PBE run on monoclinic Ta2HfPbSe8 (Cm, monoclinic) finished: heat of formation = -0.65 eV atom⁻¹
PBE run on SiGeO4 (P21) finished: heat of formation = -2.19 eV atom⁻¹
LAK run on W2In2BC (Amm2) (remark: doubtful: it includes the strain energy of another functional's geometry) finished: heat of formation = 0.49 eV atom⁻¹
PBE run on Li2InGa2As (P3m1) (remark: doubtful: it includes the strain energy of another functional's geometry) finished: heat of formation = -0.24 eV atom⁻¹
MS2 run on tetragonal TaYO4 (I-4m2, tetragonal) (remark: doubtful: it includes the strain energy of another functional's geometry) finished: heat of formation = -3.22 eV atom⁻¹ [experimental value: TaYO4 (M' monoclinic, P2/c): formation enthalpy = -2067 kJ/mol (powder, 298 K, oxide melt solution calorimetry with literature oxide enthalpies)]
PBE+U run on trigonal FeCuSrF6 (P-31c, trigonal) finished: heat of formation = -2.86 eV atom⁻¹
PET-OMat-S+D3(BJ) (machine-learned potential) run on trigonal Bi3Te2S (P-3m1, trigonal) finished: heat of formation = -0.22 eV atom⁻¹
PET-OMAD-S+D3(BJ) (machine-learned potential) run on GaAl4Sb5 (I-4) finished: heat of formation = -0.04 eV atom⁻¹
LAK run on tetragonal AlLaSi (I4_1md, tetragonal) (remark: doubtful: it includes the strain energy of another functional's geometry) finished: heat of formation = -0.69 eV atom⁻¹
PBE run on orthorhombic CdAu4K2S4 (Ibam, orthorhombic) finished: heat of formation = -0.59 eV atom⁻¹
LDA run on monoclinic Ga10P8SbAs (Pm, monoclinic) (remark: doubtful: it includes the strain energy of another functional's geometry) finished: heat of formation = -0.32 eV atom⁻¹
r²SCAN run on tetragonal ReNa4N2S (P4/mmm, tetragonal) finished: heat of formation = -0.52 eV atom⁻¹
LDA run on orthorhombic SnCd2MgO4 (Amm2, orthorhombic) (remark: doubtful: it includes the strain energy of another functional's geometry) finished: heat of formation = -1.60 eV atom⁻¹
PBE run on monoclinic Mg2GeSiN4 (Pc, monoclinic) (remark: doubtful: it includes the strain energy of another functional's geometry) finished: heat of formation = -0.88 eV atom⁻¹
MACE-MPA-0+D3(BJ) (machine-learned potential) run on tetragonal SnTiCaBaO6 (I-4, tetragonal) finished: heat of formation = -2.88 eV atom⁻¹
rSCAN run on LaLuAl2O6 (Imm2) (remark: doubtful: it includes the strain energy of another functional's geometry) finished: heat of formation = -3.68 eV atom⁻¹
PBEsol+D3 run on monoclinic LiNaSb2Se4 (Cm, monoclinic) (remark: doubtful: it includes the strain energy of another functional's geometry) finished: heat of formation = -0.66 eV atom⁻¹
PBE run on SiO2 (Cmce) (remark: doubtful: it includes the strain energy of another functional's geometry) finished: heat of formation = -2.72 eV atom⁻¹ [experimental value: SiO2 (alpha quartz, P3121): formation enthalpy = -910.94 kJ/mol]
PET-OMat-S (machine-learned potential) run on tetragonal NbTi2CN2 (I4mm, tetragonal) finished: heat of formation = -1.25 eV atom⁻¹
MACE-MPA-0 (machine-learned potential) run on rhombohedral AlIn3Cd2O8 (R-3m, rhombohedral) finished: heat of formation = -1.82 eV atom⁻¹
PBE+D3(BJ) run on monoclinic NbAlAs2Cl2 (P2/m, monoclinic) finished: heat of formation = -0.49 eV atom⁻¹
AM05 run on hexagonal ZrN (P6_3/mmc, hexagonal) finished: heat of formation = -1.81 eV atom⁻¹ [experimental value: ZrN (cubic, Fm-3m): formation enthalpy = -366 kJ/mol]
r²SCAN run on monoclinic LiAuTe4 (P2/c, monoclinic) (remark: doubtful: it includes the strain energy of another functional's geometry) finished: heat of formation = -0.30 eV atom⁻¹
PET-OMat-S (machine-learned potential) run on Ba2AlTaSe6 (P4/mmm) finished: heat of formation = -1.16 eV atom⁻¹